[DFT (LDA)] SnSi₃ (R3̄m), on the lattice of GeSi3 (remark: without LO-TO splitting): top optical phonon = 560 cm⁻¹
[DFT-PBE] B1 indium nitride, on the lattice of HfN (remark: without LO-TO splitting): top optical phonon = 363 cm⁻¹ [measured: InN (F-43m): highest zone-centre phonon = 457 cm⁻¹ (film, Raman scattering)]
[PET-OMat-S (machine-learned potential)] MnVAsSb (P3m1) (remark: without LO-TO splitting): top optical phonon = 239 cm⁻¹
[PET-MAD-S 1.6+D3(BJ) (machine-learned potential)] cinnabar-type mercury selenide, +2.25% biaxial strain in the (0001) plane (remark: without LO-TO splitting): top optical phonon = 228 cm⁻¹ [measured: unstrained HgSe (F-43m): highest zone-centre phonon = 132 cm⁻¹ (far-infrared reflectivity)]
[PBEsol+D3] aluminum nitride (Fm3̄m), -1% uniaxial strain along [111] (remark: without LO-TO splitting): top optical phonon = 499 cm⁻¹ [measured: AlN (F-43m): highest zone-centre phonon = 646 cm⁻¹ (film, infrared spectroscopic ellipsometry)]
[MACE-MPA-0 (machine-learned potential)] AgAl (Fd3̄m) (remark: without LO-TO splitting): top optical phonon = 217 cm⁻¹
[PBE+D3(BJ)] LiAsF₄ (C2/m) (remark: without LO-TO splitting): top optical phonon = 452 cm⁻¹
[PET-OMat-S (machine-learned potential)] wurtzite cadmium selenide (P6₃mc), +2.25% shear strain between [11-20] and [1-100] (remark: without LO-TO splitting): top optical phonon = 174 cm⁻¹